First-principles data

Calculations on the Co_{Ni} defect in rammelsbergite (NiAs2) [Pnnm] (sublattice concentration 1/8) with PBE (remark: doubtful: it includes the strain energy of another functional's geometry) yield an energy of substitution of -0.12 eV.
With PBE, we obtain for a neutral Cu interstitial in Ba2ScTaO6 [P4/mmm] (30-atom cell, from the pure elements) (remark: doubtful) an E_f of 4.59 eV.
Calculations on the Sb_{Ge} defect (next to 6 Te) in trigonal Ge2 Se1 Sn1 Te2 [P3m1] (sublattice concentration 1/8) with PBE yield an energy of substitution of 0.66 eV.
With PBEsol, we obtain for orthorhombic Cs1 K1 S3 [Cmc2_1] an electron effective mass of 0.70 m_e.
Calculations on rhombohedral Al3 As3 Ga1 P1 [R3m] with PBE yield a ΔE_f of -0.47 eV per atom.
Calculations on the neutral V_{O} defect (site 5 of 6) in orthorhombic Hf3 O8 Zr1 [Amm2] (24-site supercell) with PBE yield a theoretical max. energy gap near E_F of 2.694 eV and a theoretical HOMO-LUMO energy gap ΔE_HL of 1.364 eV.
Calculations on a sheet of 1T-PtSe2 [P-3m1] (3 layers) with PBE+D3(BJ) (remark: doubtful) yield an electronic density of states near the Fermi level (within about 0.2 eV) of 0.167 states/eV per atom.
With PBEsol, we obtain for cubic Ag3 O4 P1 [P-43n] a mean atomic volume of 13.3 Å3/atom. Experiment gives Ag3 O4 P1 (P-43n) a volume of 13.68 Å³/atom (diffraction).